A15 Ti3Sb, Pb(Sb), 1 of 8 replaced / PBE / average DOS within approximately ±0.4 eV of the Fermi level: 1.506 states/eV per atom
M'-YTaO4 (space group P2/c), neutral Y vacancy, 24-atom cell / PBE / average outward displacement of the defect's nearest neighbors: 0.161 Å / displacement d_max of the most displaced host atom: 0.291 Å
hexagonal Na3Bi (space group P63/mmc) / PBEsol / lattice parameter along the a axis: 5.410 Å / c: 9.628 Å [measured: a = 5.46, c = 9.68 Å (DO18)]
Sn4Ge7Si (space group P3m1), neutral Ge-on-Sn antisite (site 1 of 4), 36-atom cell, from the pure elements / rev-vdW-DF2 (remark: doubtful: it includes the strain energy of another functional's geometry) / energy of formation: -0.21 eV
tetragonal Al2CoRu (space group P4/mmm) / PET-MAD-S 1.6 (machine-learned potential) / bulk modulus B_0: 202 GPa
HfZrN2 (space group P4/nmm), Sn substituting for Hf (site 1 of 2), 25% Sn / PBE+SOC / average DOS within approximately ±0.4 eV of the Fermi level: 0.276 states/eV per atom
rhombohedral NaCrSe2(11-20) slab (space group R-3m), d_slab = 7.4 Å / r2SCAN / surface energy per unit area: 0.75 J/m^2
SbFeO3 (space group R3c), Zn substituting for Sb, 1 in 6 / PBEsol / lattice parameter along the a axis: 5.403 Å / c: 13.66 Å / ⟨d_NN⟩ (dopant site, 3-fold coordination): 2.072 Å / lattice volume change on a per-atom basis: -5.291 %
monoclinic Na2TaSbO6 (space group P21/c) / PBE (remark: doubtful) / electron effective mass m*: 0.47 m_e
monoclinic TaNbN (space group Cm) / PBEsol / lattice parameter along the a axis: 5.263 Å / unit cell dimension b: 9.116 Å / c: 4.932 Å / lattice parameter β (conventional cell): 90.01 °
orthorhombic YScB4 (space group Immm) / PBEsol / formation energy from the elements: -0.72 eV per atom
monoclinic Hf4SiCN2 (space group C2/m), C(i)^×, 24-atom cell, chemical potentials of the pure elements / revPBE (remark: doubtful: it includes the strain energy of another functional's geometry) / energy of formation: 0.81 eV
trigonal AgGaSeTe(11-20) slab (space group P3m1), d_slab = 5.8 Å / PBE+D3(BJ) / calculated E_gap: 1.01 eV
C11b Cr2Al (space group I4/mmm), (100) surface, 4.4 Å film / r2SCAN (remark: doubtful) / mean nearest-neighbor separation: 2.331 Å / z_max − z_min of the slab's atomic positions: 3.560 Å / shortest interatomic distance d_min: 2.205 Å
TaSi2 (space group I4/mmm), (001) surface, 16.3 Å film / PBEsol / mean nearest-neighbor separation: 2.595 Å / z_max − z_min of the slab's atomic positions: 14.44 Å / shortest interatomic distance d_min: 2.521 Å
rhombohedral VCr2AlO6 (space group R3) / HSEsol (remark: not the ground state) / calculated E_gap: 3.09 eV
CsCNS (space group Pnma), Sb substituting for S, 25% Sb / r2SCAN / lattice parameter along the a axis: 8.139 Å / unit cell dimension b: 6.412 Å / c: 8.697 Å / mean dopant–nearest-neighbour distance: 2.076 Å / lattice volume change on a per-atom basis: 6.221 %
Au, (111) surface slab, ≈12 Å thick, Au → Fe substitution at the outermost Au sites / PBEsol / magnetic moment per atom: 1.24 Bohr magnetons per atom
bcc V / PBEsol / average volume per atom: 13.0 A^3/atom [measured: volume = 13.83 Å³/atom (298 K, diffraction)]
rhombohedral Ti2CN (space group R-3m), O(C), 1 of 7 replaced / PBEsol / energy of substitution: -3.79 eV
TaGe2 (space group P6222), (0001) surface, 9.1 Å film / PBE / work function Φ: 4.36 eV
tetragonal LaNi2Ge2(100) slab (space group I4/mmm), d_slab = 8.3 Å / LDA (remark: doubtful: it includes the strain energy of another functional's geometry) / surface energy per unit area: 1.50 J/m^2
AuCu I / r2SCAN (remark: doubtful: it includes the strain energy of another functional's geometry) / formation energy from the elements: -0.05 eV per atom [measured: formation enthalpy = -18 kJ/mol (at 320 K, by liquid tin solution calorimetry)]
orthorhombic AuCuO (space group Cmme), Hg(Au), 1 of 8 replaced / PET-MAD-S 1.6+D3(BJ) (machine-learned potential) / energy of substitution: -0.26 eV